ZrTiN in Cmmm, [010] axis strained uniaxially by +2%
functional: PBE
density of states N(E) averaged over approximately EF ± 0.2 eV: 0.579 states/eV per atom
strain-induced change in total energy: 5.506 meV atom⁻¹
uniaxial normal stress (compression negative): 5.852 GPa

Sc₂BiFeO₆ in Cm
functional: PBE+U
computed band gap Eg: 2.26 eV

Sc₄GaN₅ in C2/m
functional: PBE
electron effective mass m*: 0.31 mₑ

Ti₂NbC₂N in I4mm, [100] axis strained uniaxially by -4.5%
functional: PET-OMAD-S (machine-learned potential)
atomic volume: 9.9 Å^3/atom

MgSnN2 in P3m1
functional: PBEsol+D3(BJ)
E_f: -0.54 eV atom⁻¹

O1-lithium titanium disulfide
functional: LDA
density of states N(E) averaged over approximately EF ± 0.2 eV: 0.473 states/eV per atom
Fermi velocity averaged over the Fermi surface: 4.012 10⁵ m/s

Cd₃ICl₅, 2D sheet
functional: HSE06@PBE
computed band gap Eg: 4.69 eV

PbCl2-type barium bromide
functional: SevenNet-0+D3(BJ) (machine-learned potential)
atomic volume: 34.1 Å^3/atom
observed: volume 33.90 Å³/atom (diffraction)

NbW7 in Im-3m
functional: GFN1-xTB (tight binding)
atomic volume: 16.7 Å^3/atom

Fe₂IrPd in P4/mmm, (001)-plane biaxial strain: +1.6%
functional: revPBE
magnetic moment per atom: 0.00 μB/atom

hcp Cd in P63/mmc, -2% biaxial strain in the (0001) plane
functional: PBE
cell length a: 2.975 Å
lattice parameter c: 5.769 Å
ρ: 8.445 g cm⁻³
average nearest-neighbour interatomic distance: 2.975 Å
distance from cadmium to the closest atom in its first coordination shell: 2.975 Å
largest Cd–ligand distance in the first coordination shell: 3.357 Å
observed: unstrained Cd (HCP, P63/mmc): a = 2.979, c = 5.618 Å; unstrained Cd (hcp, P63/mmc): density 8.6 g/cm³ (298 K)

Mo₂S₂SeTe in P3m1, (0001)-plane biaxial strain: -2%
functional: GW (G₀W₀@PBE)
computed band gap Eg: 0.87 eV

InGaS2 in R3m
functional: r2SCAN+D4
directional harmonic mean hole mass ⟨1/mh*⟩⁻¹: 0.357 mₑ

TaNbCN in R3m
functional: SevenNet-0 (machine-learned potential)
atomic volume: 11.2 Å^3/atom

Fe₂PtMn₉ in P4/mmm
functional: MACE-MPA-0 (machine-learned potential)
E_f: -0.07 eV atom⁻¹

wurtzite gallium arsenide, with the lattice vectors of AlAs
functional: PBEsol
elastic modulus C33: 150.0 GPa
elastic modulus C44: 34.56 GPa
isotropic Poisson ratio (VRH): 0.237
polycrystalline longitudinal sound velocity: 4.841 km/s
isotropic aggregate VS: 2.843 km/s
Debye temperature (elastic): 330.4 K
observed: unstrained GaAs (F-43m): Poisson's ratio 0.25, transverse speed of sound 3.35 km/s (300 K), Debye temperature 350 K; unstrained GaAs (cubic, F-43m): longitudinal speed of sound 5.2 km/s

Bi2SbTe3 in P-3m1, -1.6% biaxial strain in the (0001) plane
functional: r2SCAN
cell length a: 4.680 Å
lattice parameter c: 10.36 Å
ρ: 7.797 g cm⁻³
average nearest-neighbour interatomic distance: 3.196 Å
distance from antimony to the closest atom in its first coordination shell: 3.173 Å
largest Sb–ligand distance in the first coordination shell: 3.173 Å

BaSrTi₂O₆ (BST50) in I4mm, [100] axis strained uniaxially by +4.5%
functional: rigid-ion Morse (force field)
atomic volume: 12.8 Å^3/atom

GeTiO₄ in P6₃
functional: PBE
remark: doubtful
directional harmonic mean hole mass ⟨1/mh*⟩⁻¹: 2.839 mₑ

AlN (aluminum nitride) in F-43m, +1.5% strain along the [111] axis, no transverse cell relaxation
functional: PET-OMat-S (machine-learned potential)
strain-induced change in total energy: 3.109 meV atom⁻¹
uniaxial normal stress (compression negative): 6.200 GPa

InAl₄ in R-3m
functional: PBE
atomic volume: 18.9 Å^3/atom

Sn₂S₃Se in P3m1, (11-20)-plane biaxial strain: +3%
functional: PBEsol+D3(BJ)
computed band gap Eg: 0.40 eV

SnSi₂CGe₂ in Imm2, +2% biaxial (001) strain at constant perpendicular cell length
functional: LDA
computed band gap Eg: 0.00 eV

Pb₂SSe in C2/m, +3% biaxial (001) strain at constant perpendicular cell length
functional: PBEsol
remark: doubtful: the gap is so narrow that the bands may be inverted
electron effective mass m*: 0.13 mₑ

rutile-type silica
functional: PBE
atomic volume: 8.0 Å^3/atom
observed: volume 7.77 Å³/atom (300 K, diffraction)

B2 CoTi
functional: PW91
atomic volume: 13.2 Å^3/atom

AuAl in R-3m
functional: AM05
density of states N(E) averaged over approximately EF ± 0.2 eV: 0.349 states/eV per atom
Fermi velocity averaged over the Fermi surface: 10.54 10⁵ m/s

Pb5SSe4 in Immm
functional: PET-MAD-S 1.6 (machine-learned potential)
bulk modulus: 49 GPa

Co2Ge in Pnma, -1.5% uniaxial strain along [100]
functional: PBE
atomic volume: 11.5 Å^3/atom

VTaC₂ in P4/mmm
functional: r2SCAN
density of states N(E) averaged over approximately EF ± 0.2 eV: 0.486 states/eV per atom
Fermi velocity averaged over the Fermi surface: 5.387 10⁵ m/s
arithmetic mean of the Voigt and Reuss shear moduli: 229.4 GPa
VRH-averaged elastic modulus E: 556.4 GPa
elastic modulus C11: 628.9 GPa
elastic modulus C12: 216.8 GPa

CuInGeSe4 in I-4, -1% biaxial strain in the (001) plane
functional: PBEsol
remark: doubtful
average of the two in-plane principal stresses (tension taken as positive): -0.300 GPa

Dy₂V₁₂AlSn₁₁ in P-6m2
functional: PBE
cell length a: 5.488 Å
lattice parameter c: 18.48 Å